According to RPBE, the Fe₁₄ZnGe(001) surface [Cmmm] has an adsorption energy of atomic oxygen at the GGA-RPBE level of -0.716 eV.
According to HSE, RbAg7Ta4Nb4O24 [I4mm] has an atomic volume of 12.6 Å^3/atom.
At the a learned potential, on slabs that it relaxed and DFT didn't level, NbMoB [Cmcm] (face: (0 1 0)) shows a weighted surface energy ⟨γ⟩ from the Wulff construction (slabs optimised with an ML potential, not with DFT) of 3.68 J/m^2, a Wulff area fraction of the main facet family from slabs relaxed with a machine-learning potential but not with DFT of 26 %, a flatness of the Wulff construction from slabs optimized with a machine-learned interatomic potential and not with DFT of 1.01, an elongation of the Wulff construction from slabs optimized with a machine learning interatomic potential but not with DFT of 1.01, a sphericity of the equilibrium crystal shape from slabs relaxed with a machine-learning potential rather than DFT of 0.97 and a Wulff area fraction of {010} from slabs relaxed with a machine-learned potential and not with DFT of 3 %.
At the r²SCAN level, the wurtzite-derived Zn₂PN₃(010) surface shows a surface energy of 1.59 J/m^2.
At the a hybrid's calculation of manganese's light (HSE06 ΔSCF on r²SCAN+U's structure, scaled to measurement) level, Mg₂(BO₃)F [Pnma] shows a Mn²⁺ emission energy of 1.772 eV.
According to r²SCAN+rVV10, Si₂Se [Cmcm] has an atomic volume of 22.8 Å^3/atom.
At the the study of a defect in HSE06 (with r²SCAN's lattice and size correction) level, niobium on the tungsten site in WO₃ [Pnma] shows a depth of the defect donor level from the conduction band edge (HSE06 hybrid functional) of 2.06 eV, a HSE06 defect acceptor level above the VBM of 1.04 eV and a HSE06 trap depth of the deepest defect level, relative to the nearest band edge of 1.04 eV.
At the r²SCAN level, Li₄Pr₃Ge₄ [Immm] shows a D_calc of 5.41 g cm⁻³, an energy above the lowest-energy combination of other phases of -11 meV/atom and a DOS at EF of 0.24 per eV per atom.
According to GGA-PBEsol, MgIn₇Nb₈F₄₈ [R3̄] has a formation energy from the elements of -2.84 eV per atom.
At the r²SCAN level, the (10-10) surface of TbCd3 [P63/mmc] shows a surface energy of 0.82 J/m^2.
At the r²SCAN+rVV10 level, TiGe₂O₆ [P4₂/mnm] shows a modulus of elasticity in shear of 137 GPa and a tensile modulus of 349 GPa.
According to r²SCAN, the Sr₄RuO₆(134̄1) surface [R3̄c] (remark: may be polar) has a surface energy of 1.15 J/m^2.
At the r²SCAN+rVV10 level, La₂CrN₃ [Immm] shows a maximum atomic magnetic moment μ_max of 2.09 μ_B, a μ_0M_s of 0.00 T, a magnitude of the spin polarization at the Fermi level of 0.00 % and a FM stabilisation energy against the most favourable competing order of -176 meV per magnetic atom.
According to r²SCAN, Cs2Sn2O3 [Pnma] has an atomic volume of 27.8 Å^3/atom. In experiments on it, the volume is 26.63 Å³/atom (diffraction).
At the r²SCAN+U+rVV10 level, the Ba₈V₇O₂₂(001) surface [C2/m] shows a valence band maximum below the vacuum level of 1.72 eV.
At the r²SCAN level, Sr₃MnRuO₇ [Cmcm] shows a weighted surface energy γ̄ (Wulff shape) of 0.937 J/m^2, a Wulff area fraction of the main facet family of 42 %, an ECS flatness of 1.42, an elongation of the Wulff polyhedron of 1.03, a sphericity of the Wulff shape of 0.86 and a formation energy of a 5 nm nanoparticle of -2.360 eV per atom.
According to G0W0@r²SCAN, before the exciton, NaCl-type MgSe has a calculated QP gap Eg (G₀W₀, no e–h interaction) of 3.54 eV.
At the HSE level, KCu₂TaSe₄ [Ama2] shows a calculated band gap Eg of 2.49 eV.
According to r²SCAN, the Ta₄NbC₄(001) surface [I4/m] (remark: on (001), nearest to Ta) has a ΔE‡_diss(H₂O*, r²SCAN) of 0.58 eV and a transition-state energy ETS for dissociative adsorption of H₂O (r²SCAN) of -0.119 eV.
At the HSE level, monoclinic InVO4 [C2/m] shows a high-frequency relative permittivity of 3.63, a lowest optical phonon frequency at Γ of 48 cm^-1 and a highest Γ-point phonon frequency including LO–TO splitting of 1084 cm^-1.
At the RPBE level, the (10-14) surface of LuPtAs [P63/mmc] shows a ΔE_ads of undissociated N₂ at the RPBE level of -0.19 eV.
According to r²SCAN, K₂SrTa₂O₇ [I4/mmm] has a formation energy from the elements of -3.01 eV per atom.
At the r²SCAN level, LaAu₄Cd₂ [I4/mmm] shows a modulus of elasticity in shear of 30 GPa and a tensile modulus of 82 GPa.
At the RPBE level, the Fe₂CoAl(100) surface [P4/nmm] shows an adsorption energy of atomic hydrogen at the GGA-RPBE level of -0.65 eV, a RPBE-calculated adsorption energy E_ads for OH of -0.55 eV and a relative adsorption energy Ead(H) − Ead(OH) at the RPBE level of -0.10 eV.